Q: What does PBEsol give for HfZr2NbN4 (P-6m2)?
A: The resistivity ρ at 300 K is 34.9 uOhm cm.

Task: estimate the GFN1-xTB (tight binding) result for δ-TiN (uniaxial strain ∥ [110]: -2.4%) (remark: without LO-TO splitting).
Answer: highest-frequency Γ mode without LO–TO splitting 307 1/cm

Q: What does PET-OMAD-S (machine-learned potential) give for sulvanite Cu3NbTe4 (P-43m) (remark: without LO-TO splitting)?
A: The highest-frequency Γ mode without LO–TO splitting is 256 1/cm.

Task: estimate the GFN1-xTB (tight binding) result for InAlP2 (P-4m2) (uniaxial strain ∥ [100]: -1.2%).
Answer: energy relative to the unstrained structure 0.874 meV atom⁻¹ and uniaxial stress σ (positive in tension) -1.002 GPa

Q: What does PBE give for rutile SnO2 (P42/mnm)?
A: The hole effective mass (harmonic mean over directions) is 1.460 m₀.

Task: estimate the PET-OMAD-S (machine-learned potential) result for Fe (Fm-3m).
Answer: longitudinal wave velocity of the polycrystalline aggregate 7.743 km/s, transverse wave speed cT in a polycrystalline solid 4.584 km/s and ΘD (elastic) 705.0 K
Measurements on Fe (Im-3m) find a longitudinal speed of sound of 5950 m/s (298 K, electrolytic iron), a transverse speed of sound of 3240 m/s, or 3.24 km/s (293 K) and a Debye temperature of 470 K (compiled low-temperature limit).

Task: estimate the PBEsol result for K2HgO2 (I4/mmm).
Answer: bulk elastic modulus 33 GPa

Task: estimate the LDA (VWN) result for 2H-SnS2 (P-3m1) (-3% biaxial strain in the (0001) plane, other dimensions held).
Answer: theoretical Eg 1.11 eV
Measurements on unstrained SnS2 (CdI2 type, P-3m1) find a band gap of 2.22 eV (single crystal, 300 K, indirect, allowed transitions, optical absorption).

Task: estimate the PW91 result for GaAl3N4 (P3m1).
Answer: electron effective mass 0.28 m₀

Q: What does PBE give for IrPtNiAl3 (P4mm)?
A: The theoretical Eg is 0.00 eV.

Q: What does PBEsol give for w-BN (P63mc)?
A: The hole effective mass (harmonic mean over directions) is 0.692 m₀, the G_VRH is 388.9 GPa, the polycrystalline Young's modulus (Hill) is 873.1 GPa, the elastic modulus C11 is 948.8 GPa and the elastic modulus C12 is 139.3 GPa.
In the lab, BN (cubic, F-43m) shows a shear modulus of 409 GPa. In the lab, BN (hexagonal, P63/mmc) shows a Young's modulus of 33.9 GPa (ceramic, 296 K, hot-pressed, anisotropic, perpendicular direction).

Q: What does PBEsol give for CsRb3I4 (Pm-3m)?
A: The bulk elastic modulus is 11 GPa.